Formula  Space group  Case  Functional  Result  experimental value
wurtzite AlN  P63mc  -1.2% biaxial strain in the (0001) plane  MEAM (force field)  energy relative to the unstrained cell 3.412 meV/atom; mean in-plane stress, positive in tension -4.485 GPa  -
hexagonal niobium diboride  -  under 4 GPa pressure  r²SCAN  density of states within about 0.2 eV of the Fermi level 0.329 states/eV per atom; mean Fermi velocity 8.558 10⁵ m/s; Drude plasma energy (mean over directions) 8.714 eV; Drude plasma energy (in the basal plane) 8.564 eV; Drude plasma energy (along c) 9.007 eV; resistivity times mean free path, ρλ (mean over directions) 5.995 10⁻¹⁶ Ω m²  -
CaZn2P2  P-3m1  -  GGA-PBE  volume 19.4 Å³/atom  volume 19.31 Å³/atom (diffraction)
YRh3C  Pm-3m  -  PET-OMAD-S (machine-learned potential)  shear modulus (Hill average) 79.84 GPa; Young's modulus (Hill average) 212.0 GPa; elastic constant C11 324.1 GPa; elastic constant C12 145.7 GPa; elastic constant C44 74.14 GPa; Poisson's ratio (Hill average) 0.328  -
rock-salt MgSe  Fm-3m  -  GW (G₀W₀@PBEsol)  theoretical smallest direct gap 3.829 eV  MgSe (zinc blende, F-43m): band gap 4.05 eV (300 K)
LiYSe2  R-3m  -  r²SCAN+rVV10  formation energy -1.98 eV/atom  -
potassium  Im-3m  biaxially strained by -2.4% in the (110) plane, cell otherwise fixed  r²SCAN  resistivity at 300 K 2.7 μΩ cm  unstrained K (Im-3m): resistivity 6.15 μΩ cm (273 K)
B2NP  P-4m2  uniaxially strained by -1% along [001]  LDA  volume 8.4 Å³/atom  -
zinc blende ZnS  F-43m  under 1.5 GPa pressure  r²SCAN  theoretical smallest direct gap 2.812 eV  ZnS (cubic, F-43m) at ambient pressure: band gap 3.8 eV (single crystal)
Mg4Rh3Au  Im-3m  -  LDA  density of states within about 0.4 eV of the Fermi level 0.428 states/eV per atom; shear modulus (Hill average) 60.93 GPa; Young's modulus (Hill average) 158.4 GPa; highest zone-centre vibration of the computed cell 335.6 cm⁻¹; energy of mixing from MgRh and MgAu in the Pm-3m structure -39.17 meV/atom; Poisson's ratio (Hill average) 0.300  -
In3P2As  I-4m2  -  PET-OMAD-S (machine-learned potential)  elastic constant C44 39.21 GPa; Poisson's ratio (Hill average) 0.295; Vickers hardness (empirical estimate) 4.397 GPa; longitudinal speed of sound in a polycrystal 4.451 km/s; transverse speed of sound in a polycrystal 2.399 km/s; elastic Debye temperature 268.0 K  -
rock salt strontium telluride  -  -  PET-OMAD-S (machine-learned potential)  volume 36.1 Å³/atom  -